Calculated properties

Pb3Y (space group Pm-3m)
functional: vdW-DF-cx
density of states within about 0.2 eV of the Fermi level: 0.595 states/eV per atom
shear modulus (Hill average): 12.01 GPa
Young's modulus (Hill average): 33.60 GPa
elastic constant C11: 60.84 GPa
elastic constant C12: 52.30 GPa
elastic constant C44: 23.25 GPa

CaCuMgO3 (space group Imm2), pressure: 4 GPa
functional: rSCAN
density of states within about 0.2 eV of the Fermi level: 0.113 states/eV per atom

Ag6MgP4 (space group P-6m2)
functional: r2SCAN
remark: doubtful: it includes the strain energy of another functional's geometry
formation energy: 0.2 eV/atom

O4RuW (space group P-6m2)
functional: vdW-DF2
net magnetic moment: 0.1 μB/atom

ordered Zr0.5Ti0.5O2 (space group Cm), -0.8% uniaxial strain parallel to [010]
functional: PBEsol
energy relative to the unstrained cell: 0.561 meV/atom
uniaxial stress, positive in tension: -1.445 GPa

ordered InP0.5As0.5 (space group P-4m2), pressure: 1 GPa
functional: PBE
lattice constant a: 4.271 Å
lattice constant c: 6.032 Å
density: 5.064 g/cm³
mean distance to the nearest neighbour: 2.600 Å
shortest distance from P to its first shell of neighbours: 2.585 Å
longest distance from P to its first shell of neighbours: 2.585 Å

LiCoFeF6 (space group P321)
functional: r2SCAN
largest spin moment on one atom: 4.280 μB

MoO5W (space group Amm2)
functional: CHGNet 0.3.0 (machine-learned potential)
lowest optical phonon at the zone centre (negative if imaginary): -65.91 cm⁻¹

Fe3Sn (space group Fm-3m)
functional: PBE
net magnetic moment: 1.6 μB/atom
observed: Fe3Sn (P63/mmc): net moment = 1.7 μB/atom (at 2 K, by SQUID magnetometry, on a single crystal)

CuBiVO4 (space group P4322)
functional: PBE+U
largest spin moment on one atom: 1.030 μB

Te2W, 2D sheet
functional: PBE0@PBE
ionization energy: 5.2 eV

NaBr (space group Pm-3m)
functional: PBE
formation energy: -1.5 eV/atom
observed: NaBr (cubic, Fm-3m): formation enthalpy = -361 kJ/mol (298 K)

C7Sn (space group P-43m)
functional: PBE
mean electron effective mass: 0.48 m_e

Ag3CuI4 (space group P-43m), +0.8% biaxial strain in the (110) plane
functional: MACE-MPA-0 (machine-learned potential)
volume: 35 Å³/atom

zinc-blende AlP (space group F-43m)
functional: PBE
volume: 21 Å³/atom

ordered Hf0.5Ti0.5C (space group R-3m)
functional: optB88-vdW
density of states within about 0.2 eV of the Fermi level: 0.145 states/eV per atom

CdCu2O4Sn (space group P-3m1), +1.5% isotropic strain within the (0001) plane
functional: r2SCAN
computed band gap: 0.0 eV

ordered Cd0.5Zn0.5S (space group Pmc2_1)
functional: Stillinger-Weber (force field)
volume: 22 Å³/atom

Au3Co3Fe2 (space group P4mm)
functional: r2SCAN
computed band gap: 0.0 eV

Sc3Ga2AlN6 (space group Cm), at 4 GPa
functional: r2SCAN+D3(BJ)
mean electron effective mass: 0.76 m_e

KNaBi2Hf4O12 (space group Pmm2), +1% biaxial strain in the (100) plane, other dimensions held
functional: PBEsol
remark: doubtful
mean electron effective mass: 0.53 m_e

zinc blende HgO
functional: PBE
shear modulus (Hill average): 5.24 GPa
Young's modulus (Hill average): 15.39 GPa
elastic constant C11: 84.66 GPa
elastic constant C12: 78.55 GPa
elastic constant C44: 7.53 GPa
Poisson's ratio (Hill average): 0.468

AuLuSSe (space group R3m)
functional: SevenNet-l3i5 (machine-learned potential)
formation energy: -1.0 eV/atom

Co2InNi (space group Cmmm), on the lattice of Co2PdNi
functional: PBE
computed band gap: 0.0 eV

LiPd (space group P-6m2)
functional: CHGNet 0.3.0 (machine-learned potential)
volume: 14 Å³/atom
observed: volume = 13.70 Å³/atom (diffraction)

Sn2Pt2S7Se (space group P3m1), -0.75% biaxial strain in the (0001) plane
functional: GLLB-SC
computed smallest direct gap: 1.792 eV

NiAs-type PtBi (space group P63/mmc), at 3 GPa
functional: PBEsol
volume: 22 Å³/atom
observed: PtBi (P63/mmc) at ambient pressure: volume = 22.13 Å³/atom (diffraction)

AlMn2Nb (space group Fm-3m), in the unit cell of VMn2Al
functional: SevenNet-l3i5 (machine-learned potential)
lowest optical phonon at the zone centre (negative if imaginary): 220.7 cm⁻¹

ordered Ba0.5Sr0.5TiO3 (space group Fm-3m), -2% isotropic strain within the (111) plane
functional: PBEsol
volume: 12 Å³/atom

GaP
functional: PET-MAD-S 1.6 (machine-learned potential)
shear modulus (Hill average): 49.70 GPa
Young's modulus (Hill average): 123.0 GPa
energy relative to the Pa-3 structure: -186.3 meV/atom
Poisson's ratio (Hill average): 0.237
Vickers hardness (empirical estimate): 7.505 GPa
longitudinal speed of sound in a polycrystal: 5.909 km/s
observed: shear modulus = 56.5 GPa, Young's modulus = 140 GPa, Poisson's ratio = 0.31 (single crystal), nanoindentation hardness = 12.5 GPa, longitudinal speed of sound = 6.32 km/s (298 K)

Al3O8ScZn2 (space group Cm)
functional: MACE-MPA-0 (machine-learned potential)
lowest optical phonon at the zone centre (negative if imaginary): 101.6 cm⁻¹

BrFKRb (space group Pmmm), pressure: 3 GPa
functional: LDA
computed band gap: 4.7 eV